DFT results

* monoclinic Cu2SiS3: HSE06 theoretical bandgap 2.51 eV; vs experiment: band gap 2.56 eV (powder)
* LaTaO2F4 in P63/m: r2SCAN theoretical bandgap 4.08 eV